DFT results

r²SCAN gives BaTeF6 (space group P212121) a V/N of 15 Å^3/atom. In the lab, BaTeF6 (Fdd2) shows a volume of 16.11 Å³/atom (diffraction).
r²SCAN predicts that BiHf$_4$S$_3$ (space group P$\bar{6}$m2) has a bulk modulus K of 139 GPa.
Boltzmann equation in PET-OMat, on a structure that the potential relaxed and DFT didn't predicts that calcite-type FeBO3 (space group R-3c) (temperature: 300) (remark: without scattering by spins) has an average κ$_L$ at room temperature (MLIP, BTE) of 16.15 W/m-K, a largest eigenvalue of the κ$_l$ tensor at room temperature (MLIP + BTE) of 16.67 W/m-K, a κ$_L$ along the lowest-κ direction at room temperature (MLIP, BTE) of 15.89 W/m-K, a κ$_L$,max/κ$_L$,min at room temperature (MLIP, BTE) of 1.05, a Tr(κ$_L$)/3 of the isotope-pure crystal at room temperature from the phonon Boltzmann equation with an ML interatomic potential of 16.36 W/m-K and a 300 K lattice thermal conductivity (LTC) along a from the Peierls–Boltzmann equation using a machine-learned potential of 15.89 W/m-K.
r²SCAN gives hafnium(III) nitride (HfN) (space group P6$_3$/mmc) a √⟨v_F²⟩ of 5.38 10⁵ m/s, an ω$_p$,a of 2.09 eV, a plasma frequency along the b axis of 2.09 eV and an ω$_p$,c of 3.28 eV.
Kwant, on bands from HSE06 with spin-orbit coupling predicts that MgIn$_2$SnN$_4$ (space group Pmn2$_1$) (donors: 5, acceptors: 5, bias: 0.3) has a tunnelling current density under 0.3 V reverse bias of 3.6 log₁₀ of A/cm², a tunnelling resistance at zero bias of -2.8 log₁₀ of Ω cm² and a forward-bias peak tunneling current of 1 log₁₀ of A/cm².
r2SCAN+U gives BaSr2Y2Cu2PtO10 (space group Cm) a theoretical density of 6.51 g/cm³ and a formation energy with respect to competing phases of 14 meV atom⁻¹.
Boltzmann equation in PET-MAD, on a structure that the potential relaxed and DFT didn't, with Na's mass set to 107.9 gives disodium molybdate (Na$_2$MoO$_4$) (space group Fd$\bar{3}$m) (temperature: 300, mass of: Na, mass: 107.9) a κ$_C$/(κ$_P$ + κ$_C$) at room temperature (MLIP-based phonon BTE, mass substitution on one element) of 8.60 %, a proportion of heat-carrying phonon scattering due to 4-phonon interactions at room temperature (Peierls-Boltzmann equation, machine-learning force field, one element assigned a different mass) of 18.8 %, a phonon MFP at 50% κ$_L$ accumulation at room temperature from the MLIP-based BTE with the atomic mass of one element modified of 13.5 nm, a κ$_L$ along a at room temperature (MLIP + BTE, one element's mass changed) of 2.51 W/m-K, a MLIP-based phonon thermal conductivity in the b direction at room temperature from Boltzmann transport theory with one element's mass artificially altered of 2.51 W/m-K and a lattice thermal conductivity along the c axis at room temperature (BTE, machine-learning potential) with the atomic mass of one element changed of 2.51 W/m-K.
r²SCAN predicts that CaRe$_4$Si$_2$ (space group Pnnm) has a magnetization M of 0.0 μB per atom.
r2SCAN+rVV10 predicts that the (100) surface of RbAuH3 (space group I4/mmm) has a surface formation energy of 0.3 J/m^2.
Ziman's formula (on r2SCAN's electron-phonon coupling, with PBEsol's spin-orbit correction) gives MgRhTe (space group F$\bar{4}$3m) (spin-orbit: if heavy) a temperature coefficient of the phonon-limited resistivity at room temperature (r2SCAN, with any spin-orbit correction) of 0.351 % per K.
Boltzmann equation in PET-MAD, on a structure that the potential relaxed and DFT didn't predicts that ZnSi$_2$B$_{12}$ (space group Pnma) (temperature: 300, grain: 20) has a direction-averaged κ$_L$ for 20 nm grains at room temperature from the phonon BTE with an MLIP of 3.13 W/m-K.
r2SCAN+U predicts that MgBeTi2V2O8 (space group Cmc21) has a maximum on-site magnetic moment of 1.81 μB, a magnetization of 0.00 T and an E(lowest non-FM order) − E(FM) of -8 meV per magnetic atom.
Boltzmann equation in PET-MAD, on a structure that the potential relaxed and DFT didn't gives CsRb$_2$CuSiTe$_4$ (space group Cm) (temperature: 300) a relative weight of the Wigner coherence term in κ$_{lat}$ at room temperature (BTE with an ML interatomic potential) of 26.09 %, a τ$_{4ph}$⁻¹/τ$_{tot}$⁻¹ for heat-carrying phonons at room temperature (machine-learned potential, Boltzmann equation) of 15.7 %, a mean free path above which phonons carry half of the heat at room temperature (Boltzmann transport, machine-learned potential) of 7.7 nm, a 300 K lattice thermal conductivity (LTC) along a from the Peierls–Boltzmann equation using a machine-learned potential of 0.31 W/m-K, a bb component of the lattice thermal conductivity tensor at room temperature (BTE with MLIP force constants) of 0.24 W/m-K and a c-axis lattice thermal conductivity at room temperature from the Boltzmann transport equation with a machine-learned potential of 0.41 W/m-K.
r²SCAN predicts that the (100) surface of Sc3GeB (space group Pm-3m) has a surface formation energy of 1.4 J/m^2.
GGA-PBEsol predicts that YOsSi3 (space group I4mm) has a magnetization M of 0.0 μB per atom.
HSEsol predicts that Ga2Se5 (space group I4/m) has a calculated band gap of 2.3 eV.
r2SCAN, for one domain at 0 K gives ZnAl$_2$TiN$_4$ (space group Pc) a magnitude of d$_{33}$ along [001] of 5.9 pC/N.
HSE06+D3 gives MgSbSe$_2$I (space group P2$_1$/m) a calculated band gap of 1.4 eV.
r2SCAN+rVV10 gives Cd$_3$Zn$_5$Br$_{16}$ (space group P2/m) a magnetization M of 0.0 μB per atom.
r2SCAN+rVV10 gives Ta$_3$N$_2$ (space group R$\bar{3}$m) a heat of formation of -1.0 eV per atom.
HSE predicts that CaSn2O5 (space group Cmcm) has a magnetization M of 0.0 μB per atom.
Boltzmann transport at a constant relaxation time (r2SCAN's bands fitted to HSE06's, with spin-orbit coupling) gives ScInSe2 (space group R-3m) (temperature: 600, bands: hse06, doping: 21) a p-type power factor maximised over carrier concentration at 600 K for a 10 fs scattering time of 6.8 μW/(cm K²), a p-type PF_max (best axis, 600 K, τ = 10 fs) of 12.9 μW/(cm K²) and a best-to-worst-axis S²σ ratio at 600 K, at the hole concentration that maximizes the best-axis S²σ of 3.4.
r²SCAN gives a (10$\bar{1}$)-oriented Hg$_3$CdGa$_2$S$_2$Cl$_6$ surface (space group P$\bar{1}$) an ionization potential of 6.6 eV.
HSE06+D3 predicts that diboron trioxide (B$_2$O$_3$) (space group P2$_1$2$_1$2$_1$) has a heat of formation of -2.4 eV per atom. In the lab, B2O3 (amorphous) shows a formation enthalpy of -299.84 kcal/mol, or -2.6005 eV/atom (298 K, glass).
r2SCAN+U gives Ag3Ga3W2O12 (space group Ia-3d) (temperature: 300) a κ$_L$ along c at room temperature (r2SCAN+U, phonon BTE) of 1.64 W/m-K.
r²SCAN gives Sr$_3$La$_2$Al$_2$O$_7$(O$_2$)$_2$ (space group C2/c) a V/N of 13 Å^3/atom.
r2SCAN+U gives aluminium orthovanadate (AlVO$_4$) (space group Cmcm) a V/N of 11 Å^3/atom.
r2SCAN+rVV10 predicts that CsMo$_2$O$_6$ (space group R3m) has a theoretical density of 5.11 g/cm³, a formation energy with respect to competing phases of 8 meV atom⁻¹ and a crystal binding energy relative to isolated atoms of 5.55 eV per atom.
r²SCAN gives germanium(II) selenide (GeSe) (space group R3m) a shear modulus of elasticity of 21 GPa and a tensile modulus of 52 GPa.
HSE predicts that HgGa$_2$Se$_2$ (space group P$\bar{6}$m2) has a calculated minimum vertical gap between the valence and conduction bands of 2.00 eV and a calculated fundamental gap including spin–orbit effects of 1.83 eV.
r²SCAN gives Zr$_3$SiC$_2$ (space group P6$_3$/mmc) a V/N of 15 Å^3/atom.
r2SCAN+rVV10 gives NaBaTaNbO$_5$N (space group P4mm) a heat of formation of -2.7 eV per atom.